We ran DFT (r2SCAN) on Mo2 O6 Ti1 V1 [R3] (under biaxial strain of +3.6% in the (0001) plane) (remark: doubtful: the cells may be in different spin or electronic states, so their differences needn't come from the stated change) and found that its lowest optical phonon at the zone centre (negative if imaginary) is 35.32 cm⁻¹.

When In2 Pb1 S2 Te2 [R3m] is calculated with rVV10, the lowest optical phonon at the zone centre (negative if imaginary) is -35.63 cm⁻¹.

When Mg3S2Se [Immm] is calculated with DFT-PBEsol, the lowest optical phonon at the zone centre (negative if imaginary) is 121.3 cm⁻¹, the mean lattice thermal conductivity at 300 K is 7.112 W/(m K) and the mean lattice thermal conductivity at 300 K with a single isotope of each element is 7.270 W/(m K).

When NaCl-type BaO (under biaxial strain of -0.5% in the (110) plane) is calculated with DFT (r2SCAN), the lowest optical phonon at the zone centre (negative if imaginary) is 103.2 cm⁻¹, the mean lattice thermal conductivity at 300 K is 3.796 W/(m K) and the mean lattice thermal conductivity at 300 K with a single isotope of each element is 3.802 W/(m K). When unstrained BaO (Fm-3m) is measured, the thermal conductivity is 3 W/(m K) (300 K, experimental value quoted from Landolt-Börnstein).